Computed values

tetragonal ordered CdS<sub>0.5</sub>Se<sub>0.5</sub> (No. 122)
functional: revTPSS
remark: doubtful: it includes the strain energy of another functional's geometry
formation energy from the elements: -0.55 eV atom⁻¹

monoclinic CdMgZn<sub>4</sub>O<sub>6</sub> (No. 8)
functional: MACE-MPA-0+D3(BJ) (machine-learned potential)
G<sub>Hill</sub>: 33.34 GPa
E<sub>VRH</sub>: 91.78 GPa
maximum phonon frequency at Γ (simulation cell): 569.4 cm-1
E<sub>mix</sub> (ref. CdZn<sub>5</sub>O<sub>6</sub> and CdMg<sub>5</sub>O<sub>6</sub>, both Cm): -0.587 meV/atom
ν<sub>H</sub>: 0.377
polycrystalline longitudinal elastic wave velocity v<sub>l</sub>: 5.601 km/s

rhombohedral Ag<sub>3</sub>AuIn<sub>4</sub>O<sub>8</sub> (No. 166)
functional: DFT (PBEsol)
average volume per atom: 14.6 Å³/atom

Cd3Hg2S2Te3 (Cm), (010) surface, 8.8 Å film
functional: DFT (PBEsol)
valence band maximum below the vacuum level: 5.37 eV

δ-AuSn (P63/mmc)
functional: DFT (PBEsol)
density of states within about 0.4 eV of the Fermi energy: 0.337 states/eV per atom

PdGa3Sn (P21/m), (010) surface, 3.9 Å film
functional: r²SCAN+SOC
WF: 4.32 eV

SnB2O3F2 (P31m)
functional: r²SCAN+rVV10
lowest zone-center optical phonon frequency (negative if imaginary): 126.9 cm-1

tetragonal PdNiGe (No. 129), gold on the nickel site, 1-in-8 replacement
functional: vdW-DF
density of states within about 0.4 eV of the Fermi energy: 0.332 states/eV per atom

tetragonal YCu<sub>4</sub>P<sub>2</sub>(001) (No. 136), film thickness 7.5 Å
functional: HISS
density of states within about 0.2 eV of the Fermi energy: 0.197 states/eV per atom

RbLi₂SbBr₆ (R3̄, #148)
functional: MACE-MPA-0 (machine-learned potential)
average volume per atom: 36.2 Å³/atom

hexagonal YNi<sub>2</sub>Al<sub>3</sub> (No. 191), neutral missing aluminum atom (site 1 of 2), calculated in a cell of 36 atoms
functional: optB88-vdW
density of states within about 0.4 eV of the Fermi energy: 0.508 states/eV per atom

tetragonal Nb<sub>2</sub>FePtSn<sub>2</sub> (No. 122), neutral missing niobium atom, calculated in a cell of 24 atoms
functional: DFT (r2SCAN)
average nearest-neighbor outward relaxation at the defect site: -0.008 Å
largest displacement magnitude among host-lattice atoms: 0.161 Å

BaCaCdSb2 (Cmc21), neutral Cd interstitial, 30-atom cell, from the pure elements
functional: r²SCAN+D3(BJ)-ATM
remark: doubtful: it includes the strain energy of another functional's geometry
defect formation energy: 1.15 eV

tetragonal CuSiP<sub>2</sub> (No. 122)
functional: MS1
formation energy from the elements: -0.09 eV atom⁻¹

tetragonal La<sub>3</sub>Sn<sub>4</sub>Bi (No. 140), lead on the tin site, 1-in-16 replacement
functional: DFT (r2SCAN)
length of lattice vector a: 8.789 Å
length of lattice vector c: 12.67 Å
average distance from the dopant site to its 9 nearest neighbors: 3.385 Å
volumetric strain based on volume per atom: 0.300 %

chalcopyrite CuInTe<sub>2</sub>, selenium on the copper site, 1-in-8 replacement
functional: N12
calculated widest band gap in the vicinity of the Fermi level: 0.280 eV
calculated electronic gap between occupied and empty levels: 0.000 eV
expt.: undoped CuInTe2 (I-42d): band gap = 1.0 eV